Within PBE, a free-standing 2D crystal of ordered In0.5Al0.375Ga0.125Se0.5Te0.5 (remark: doubtful) is found to have an EA of 4.58 eV.

The (10-10) surface of ordered Sn0.5Ge0.5 [P63/mmc, hexagonal] (10.7 Å thin film) was studied in PBE, where its mean nearest-neighbour (NN) spacing equals 2.878 Å, its geometric slab thickness excluding atomic radii equals 9.422 Å and its minimum interatomic distance equals 2.857 Å.

Experiment gives LaLuO3 (Pnma) an optical gap of 5.6 eV (at an unstated temperature, on a single crystal). Within HSE06@PBE, LaLuO3 [P21/m] is found to have a calculated lowest direct bandgap of 6.022 eV.

Zn5HgS4Se2 [Cm, monoclinic] was studied in PBE, where its atomic volume equals 22.7 Å3/atom.

The (110) surface of zinc-blende CuCl (11.5 Å thin film) was studied in HSE06 (remark: doubtful: the cells may differ in a second way, such as a distortion that only some of them made, so their differences needn't come from the stated change), where its VBM depth below vacuum equals 6.61 eV.

Within r2SCAN, a neutral B vacancy in LaBC [I4mm, tetragonal] (24-atom host supercell) is found to have a density of states within about 0.4 eV of the Fermi energy of 0.403 states/eV per atom.

The (100) surface of GaSb [I-4m2] (16.3 Å film) was studied in r2SCAN (remark: doubtful), where its density of states within about 0.2 eV of the Fermi energy equals 0.395 states/eV per atom.

The (11-20) surface of K4BePAs [R3m, rhombohedral] (8.5 Å thin film) was studied in HSE06, where its calculated lowest direct bandgap equals 0.712 eV.

Within PBE+D3(BJ), a neutral Te vacancy (next to 3 Ta) in TiTaTe4 [P-3m1, trigonal] (24-atom host supercell) is found to have a density of states within about 0.4 eV of the Fermi energy of 0.594 states/eV per atom.

Within LDA, the (001) surface of MnS2 [Pa-3, cubic] (5.5 Å thin film) (remark: doubtful) is found to have a density of states within about 0.2 eV of the Fermi energy of 0.245 states/eV per atom and a spin polarization near EF of -89.14 %.

P incorporated on the S sublattice (6-fold site) in CsFeS2 [Imm2, orthorhombic] (site fraction 1/16) was studied in B3LYP (remark: doubtful), where its calculated largest spacing between adjacent energy levels near the Fermi level equals 1.074 eV.

Nb incorporated on the Ti sublattice in ordered Hf0.5Ti0.5S2 [P-3m1, trigonal] (site fraction 1/4) was studied in PET-OMat-S+D3(BJ) (machine-learned potential), where its energy of substitution equals 0.96 eV.

Within PBEsol, a thin (010)-oriented layer of FeCoB2 (ca. 8 Å thick, in the ordered crystal's own setting) is found to have a density of states within about 0.2 eV of the Fermi energy of 0.773 states/eV per atom, a spin polarization near EF of -26.65 % and a maximum spin magnetic moment on a single atom of 1.956 Bohr magnetons.

Within HSE06, a neutral Se vacancy in a sheet of HfSe2 (supercell of 36 atoms at an in-plane biaxial strain of +1%) is found to have a VBM depth below vacuum of 4.74 eV.

Sr2OI2 [Ibam] was studied in PBE, where its calculated band gap equals 3.30 eV.

HfGeSi4N8 [Pm, monoclinic] was studied in PBE (remark: doubtful: it includes the strain energy of another functional's geometry), where its formation energy referenced to the Pm phases of GeSi2N4 and HfSi2N4 equals 13.53 meV/atom.

ordered RbAuI0.5Cl2.5 [P1, triclinic] was studied in r2SCAN, where its formation energy equals -1.17 eV per atom.

The (001) surface of RuRhO4 [P21/c, monoclinic] (7.7 Å thin film) was studied in PBE, where its electron work function equals 5.43 eV.

When InN (P63mc) is measured, the volume is 15.39 Å³/atom (diffraction). B1 InN was studied in PBE, where its atomic volume equals 13.0 Å3/atom.

Within PET-OMat-S (machine-learned potential), Ta2NbN3 [P-62c, hexagonal] is found to have a formation energy of -1.14 eV per atom.

Within revPBE, the (010) surface of TiNbSiGe [Cm, monoclinic] (5.4 Å thin film) is found to have a density of states within about 0.2 eV of the Fermi energy of 0.579 states/eV per atom.

SrSiN2 [Cmce, orthorhombic] was studied in PET-MAD-S 1.6 (machine-learned potential), where its formation energy equals -1.42 eV per atom.

Within PBE+D3(BJ), Se incorporated on the Te sublattice (site 1 of 2) in ordered MoS1.5Te0.5 [P1, triclinic] (site fraction 1/4) is found to have a cell length a of 3.217 Å, a unit-cell edge length b of 5.546 Å, a unit-cell parameter c of 12.97 Å, an average bond length at the dopant site (3 nearest neighbors) of 2.532 Å and a relative change in volume per atom of -1.357 %.

The (100) surface of rutile GeO2 (4.4 Å thin film) was studied in PBEsol+D3(BJ), where its VBM depth below vacuum equals 8.45 eV.